First-principles data

1. Y<sub>3</sub>Mn<sub>2</sub>Ge<sub>7</sub> (P2/m), V<sub>Ge</sub><sup>0</sup> (site 2 of 4), 24-atom cell: DFT (PBEsol) (remark: doubtful) maximum change in position of a host atom 0.207 Å
2. Ga<sub>4</sub>BAs<sub>5</sub> (I-4), Bi<sub>As</sub> (next to 4 Ga), 1 in 15: rSCAN computed largest energy gap near the Fermi level 1.095 eV, computed highest occupied to lowest unoccupied eigenvalue gap 1.095 eV
3. Al<sub>2</sub>C (P6<sub>3</sub>/mmc): DFT (PBEsol) formation enthalpy 0.00 eV atom⁻¹
4. Zr<sub>4</sub>NbC<sub>4</sub> (I4/m), Ti<sub>Zr</sub>, 1 in 16: DFT (r2SCAN) mean density of states in a window of roughly ±0.4 eV centred on E<sub>F</sub> 0.401 states/eV per atom
5. Nb<sub>3</sub>B<sub>2</sub> (101) surface (P4/mbm), 4.3 Å film: hybrid DFT (HSE06) (remark: doubtful: it includes the strain energy of another functional's geometry) surface energy γ 3.59 J m⁻²
6. tantalum tetratelluride (P4/mcc): DFT (r2SCAN) a-axis lattice constant 6.618 Å, lattice parameter c 6.918 Å, crystallographic density D<sub>x</sub> 7.578 g/cm^3, nearest-neighbor distance averaged over all atoms 2.892 Å, average distance between Ta and its 8 nearest neighbours 2.892 Å; vs experiment: a = 6.51, c = 6.81 Å (powder X-ray diffraction)
7. SrHOBr (010) surface (C2/m), 6.4 Å film: MS1 EA 1.32 eV
8. Zr2Se (P63/mmc), Te substituting for Se, 1 in 8: GFN1-xTB (tight binding) (remark: doubtful: it relaxed to a cell whose proportions differ from the given one's by over 8%) mean density of states in a window of roughly ±0.4 eV centred on E<sub>F</sub> 4.271 states/eV per atom
9. KRh<sub>2</sub>P<sub>2</sub> (101) surface (I4/mmm), 11.1 Å film: DFT (PBEsol) electron work function 4.42 eV
10. zircon lutetium orthovanadate, W<sub>Lu</sub>, 16.7% W: DFT (r2SCAN) M<sub>tot</sub> per cell 3 Bohr magnetons, max. atomic spin moment m<sub>s</sub> 0.726 Bohr magnetons
11. In<sub>2</sub>Al<sub>4</sub>P<sub>5</sub>Sb (P3m1), V<sub>Al</sub><sup>0</sup> (site 1 of 4), 36-atom cell, from the pure elements: DFT (PBEsol) defect formation energy 1.70 eV
12. LaNiGe (P4/nmm): MS-B86bl mean density of states in a window of roughly ±0.4 eV centred on E<sub>F</sub> 0.781 states/eV per atom